MgPb3S2Se2 in R3m by DFT-PBEsol → lowest q = 0 optical phonon frequency ν_opt (minus sign if imaginary) 40.21 cm-1
ordered NaZnP0.5As0.5 in P-6m2 by DFT-r2SCAN → lattice contribution to the c-axis thermal conductivity at 300 K 0.665 W/(m K)
ZnSc3Ru2 in P4/mmm by PET-OMat-S (machine-learned potential) (remark: without LO-TO splitting) → highest optical phonon frequency at Γ 276 cm-1
CaF6Rb2Zn in Fm-3m by DFT-r2SCAN → total (electronic + ionic) dielectric constant 7.8
ordered Mg0.5Zn0.5S0.5Se0.25Te0.25 in Pm by DFT-PBEsol → formation energy -0.93 eV/atom
NTi in P-62m by DFT-HSE06 → average volume per atom 10.3 Å3/atom; vs measured: NTi (Fm-3m): volume 9.49 Å³/atom (diffraction)
ordered In0.6Al0.4Sb in Cm by DFT-HSE06 → calculated band gap Eg 1.01 eV
ordered Fe3Sn0.5Si0.5 in P4/mmm by DFT-r2SCAN (remark: doubtful: it relaxed to a cell whose proportions differ from the given one's by over 8%) → compression modulus 153 GPa
BiLaO6Zr in P312, using the LaZrSbO6 cell parameters by r2SCAN+D3(BJ)-ATM → lowest q = 0 optical phonon frequency ν_opt (minus sign if imaginary) 65.34 cm-1, ε∞ (isotropic average) 4.380, directionally averaged long-wavelength refractive index 2.093, ne − no -0.195
SrMgZnGa2 in I-4m2, +1.5% biaxial strain in the (110) plane by HISS → mean density of states in a window of roughly ±0.2 eV centred on EF 0.400 states/eV per atom, E_strained − E_unstrained 3.362 meV atom⁻¹, average of the two in-plane principal stresses (tension taken as positive) 1.425 GPa
FrLaS2 in P63/mmc by DFT-PBEsol → formation energy -1.87 eV/atom
H2Mg2Te in I4/mmm by PET-MAD-S 1.6 (machine-learned potential) → average volume per atom 14.8 Å3/atom
Ba8P2PdPt in C2/m by SevenNet-0 (machine-learned potential) → formation energy -0.81 eV/atom
Ge8Pb3Si in P1 by DFT-r2SCAN → formation energy 0.16 eV/atom
In6S2Se2Te5 in C2/m by rVV10 → average volume per atom 29.4 Å3/atom
CsRbInBr5 in Pmmm by optB88-vdW (remark: doubtful: the cell and its end members may not have kept one structure) → mixing energy relative to Cs2InBr5 and Rb2InBr5 in the P4/mmm structure 0.325 meV atom⁻¹
In2SnGeTe4 in P2/m by HISS+SOC → average volume per atom 29.4 Å3/atom
ZnTe in P63mc, at 2 GPa by CHGNet 0.3.0+D3(BJ) (machine-learned potential) → lowest q = 0 optical phonon frequency ν_opt (minus sign if imaginary) 12.99 cm-1
HfSeTe in P3m1 by optB88-vdW (remark: without LO-TO splitting) → highest optical phonon frequency at Γ 190 cm-1
ordered Al0.25In0.75N in P-43m by rSCAN → calculated band gap Eg 0.88 eV
Be3CdTe4 in P-43m by DFT-HSE06 → calculated minimum direct band gap 2.687 eV
O5Sr2Zn3 in Immm by DFT-HSE06 → calculated minimum direct band gap 2.636 eV, hole eff. mass (directional harmonic avg.) 1.234 mₑ
ordered Ti3Te0.5Se1.5 in Amm2 by rVV10 → average volume per atom 20.2 Å3/atom
HfZrMn4 in F-43m by DFT-r2SCAN → net magnetic moment μ 0.76 μ_B/atom